Simulation summary

compound & space group & system & expt. & functional & remark & result \\
\hline
In2GaAs2Sb & #44 & - & - & DFT (LDA) & without LO-TO splitting & highest-frequency Γ mode without LO–TO splitting 253 cm-1 \\
TiCu & #187 & -2.4% biaxial strain in (0001), no Poisson relaxation & - & MACE-MPA-0 (machine-learned potential) & without LO-TO splitting & highest-frequency Γ mode without LO–TO splitting 249 cm-1 \\
W2TiReS8 & #156 & +1% axial strain in the [11-20] direction & - & PBE+D3(BJ) & - & lattice parameter along the a axis 3.196 angstrom; unit cell dimension c 23.68 angstrom; mass per unit volume 6.760 g/cm3; mean nearest-neighbour (NN) spacing 2.401 angstrom; distance from titanium to the closest atom in its first coordination shell 2.390 angstrom; longest Ti bond length in the first coordination shell 2.413 angstrom \\
calcite-type ZnCO3 & - & under biaxial strain of +1.5% in the (10-10) plane & - & DFT-PBE & - & computed direct gap E_g,dir 4.413 eV \\
In4Sb3Bi & Pmm2 & +3% shear strain between [010] and [001] & - & DFT-PBEsol & - & computed VBM–CBM gap 0.00 eV \\
HfTiN2 & P-6m2 & - & - & LAK & doubtful: it includes the strain energy of another functional's geometry & ΔE_f -1.71 eV per atom \\
YGaN2 & #115 & +0.75% axial strain in the [001] direction & - & DFT-PBE & - & CBM effective mass 0.22 m₀ \\
GaCI & #164 & - & - & rev-vdW-DF2 & - & mean atomic volume 19.9 Å³ per atom \\
AlCu & #166 & - & - & DFT-PBE & - & density of electronic states g(E) within roughly 0.2 eV on either side of the Fermi level 0.331 states/eV per atom; average Fermi velocity 9.418 10⁵ m/s \\
ordered Mg0.5Hg0.5Se & #115 & - & - & DFT (LDA) & - & Hill shear modulus 14.91 GPa; E_Hill 40.92 GPa; elastic stiffness coefficient c11 81.07 GPa; elastic stiffness coefficient c12 35.79 GPa; elastic stiffness coefficient c13 47.22 GPa \\
BiSn & #225 & +1% axial strain in the [110] direction & - & DFT-PBE & - & mean atomic volume 32.4 Å³ per atom \\
Bi8Te9 & #166 & - & a = 4.425 Å (powder XRD) & PBE+D3(BJ) & - & lattice parameter along the a axis 4.411 angstrom; unit cell dimension c 102.0 angstrom; mass per unit volume 8.171 g/cm3; mean nearest-neighbour (NN) spacing 3.102 angstrom; distance from bismuth to the closest atom in its first coordination shell 3.056 angstrom; longest Bi bond length in the first coordination shell 3.251 angstrom \\
ordered Cd0.2Zn0.8S0.6Se0.4 & #160 & - & - & DFT (r2SCAN) & - & lattice parameter along the a axis 3.948 angstrom; unit cell dimension c 48.80 angstrom; mass per unit volume 4.750 g/cm3; mean nearest-neighbour (NN) spacing 2.383 angstrom \\
Sb2S3 & - & sheet & - & hybrid DFT (HSE06) & - & conduction band minimum below the vacuum level 4.83 eV \\
Co2YSi2 & I4/mmm & - & - & PET-OMAD-S (machine-learned potential) & - & mean atomic volume 14.2 Å³ per atom \\
BaSrIrO4 & #107 & under biaxial strain of -2% in the (001) plane & - & DFT-PBE & - & density of electronic states g(E) within roughly 0.2 eV on either side of the Fermi level 0.499 states/eV per atom \\
La2CH2 & I-4m2 & at 6 GPa & - & DFT-PBEsol & - & computed VBM–CBM gap 0.00 eV \\
ordered AlP0.75As0.25 & #38 & - & - & hybrid DFT (HSE06) & - & computed VBM–CBM gap 2.06 eV \\
InGaAlSb3 & #156 & - & - & PET-OMat-S (machine-learned potential) & - & bulk elastic modulus 42 GPa \\
WTiO4 & I-4m2 & -2% biaxial strain in the (001) plane & - & SCAN & - & density of electronic states g(E) within roughly 0.2 eV on either side of the Fermi level 0.265 states/eV per atom \\
Ru2Co3Si10 & #166 & - & - & PET-OMat-S (machine-learned potential) & - & Hill shear modulus 54.29 GPa; E_Hill 145.9 GPa; elastic stiffness coefficient c11 211.6 GPa; elastic stiffness coefficient c12 112.5 GPa; elastic stiffness coefficient c13 125.5 GPa; elastic stiffness coefficient c33 258.1 GPa \\
Hg2WO4 & I4/mmm & on the lattice of Hg2CrO4 & - & DFT-PBE & - & density of electronic states g(E) within roughly 0.2 eV on either side of the Fermi level 0.328 states/eV per atom \\
Au4PbGeP4 & #38 & under biaxial strain of +2.25% in the (010) plane & - & DFT-PBE & - & density of electronic states g(E) within roughly 0.2 eV on either side of the Fermi level 0.367 states/eV per atom; strain energy E_s 14.44 meV atom⁻¹; average in-plane stress (tensile positive) 4.684 GPa \\
rutile VO2 & - & ferromagnetic (110) sheets with alternating magnetization & - & WC & - & density of electronic states g(E) within roughly 0.4 eV on either side of the Fermi level 0.708 states/eV per atom; maximum local spin moment 0.691 μ_B; energy relative to the solution obtained from ferromagnetic initial spins 67.87 meV per V atom \\